First-principles data

Formula, Symmetry, Method, Remark, Calculated electronic band gap [eV], lab value
tetragonal LiTlCd2Te4, I-42m, DD-r²SCANH with spin-orbit coupling, -, 1.28, -
orthorhombic Cs2Ca2BiSb, Pmma, DFT-HSE06, -, 1.94, -
tetragonal LiCuBeSnS4, I-4, DFT-HSE06, -, 2.63, -
triclinic GdZn6Sn5Sb2As9S, P1, r²SCANh, -, 0.45, -
Mg3CdIn8S16, P2/m, an optimally tuned hybrid with spin-orbit coupling, -, 2.10, -
orthorhombic ordered Mg0.8Zn0.2O, Immm, DFT-HSE06, -, 5.18, -
tetragonal HfSn2O4, P42/mbc, DFT-HSE06, -, 2.56, -
orthorhombic Ca2Al6O11, Pnnm, DD-r²SCANH, -, 8.00, -
orthorhombic NbWO4, Pbcn, r²SCANh, -, 0.80, -
orthorhombic Zn2SnSiN4, Pna21, DFT-HSE06, -, 2.69, -
LaScSb, I4/mmm, DFT-r2SCAN, -, 0.00, -
MgCd2ZnTe4, P-4m2, DFT-HSE06, -, 2.01, -
PdHf15O32, C2, DFT-HSE06, -, 3.49, -
tetragonal ZnAl2GeN4, I-42m, DFT-r2SCAN, -, 3.37, -
orthorhombic SrLaNiO4, Cmcm, DFT-r2SCAN, -, 0.38, -
La3Y2Al3O12, Ia-3d, DFT-PBEsol, -, 3.54, -
rhombohedral TlScS2, R-3m, DFT-HSE06, -, 1.31, TlScS2 (P63/mmc): band gap = 1.51 eV (optical)
8H-SiC, -, DFT-r2SCAN, -, 2.13, "band gap = 2.86 eV (8H, indirect, exciton gap)"
rhombohedral Ba3Sr9Bi4Br12, R-3m, DFT-HSE06, -, 1.95, -
InAlAs2, P-4m2, DFT-r2SCAN, -, 0.56, -
cation-ordered wurtzite Zn3WN4, -, DFT-HSE06, -, 3.85, "band gap = 4.0 eV (powder, diffuse reflectance)"
trigonal Tl2MoO4, -, DD-r²SCANH with spin-orbit coupling, -, 4.77, -
monoclinic Cu4Al4TeS7, Pm, DD-RSH-CAM with spin-orbit coupling, -, 1.80, -
cubic Fe2Mo3O12, Ia-3d, r²SCAN+U, -, 2.73, -
orthorhombic Ni5Pd2, Ibam, DFT-r2SCAN, -, 0.00, -
GeAs2Te4, Pmn21, DFT-HSE06, without spin-orbit coupling, 0.13, -
Sr5In, P21/c, DFT-r2SCAN, -, 0.00, -
bayerite (Al(OH)3), -, DFT-HSE06, -, 7.57, -
monoclinic Li2Pb3Cl8, C2/m, HSEsol, -, 4.22, -
SO2F2, Fmm2, DFT-HSE06, -, 8.21, -
hexagonal Nb4ZnC2, P63/mmc, DFT-r2SCAN, -, 0.00, -
ZrCu2Zn3, P6/mmm, DFT-r2SCAN, -, 0.00, -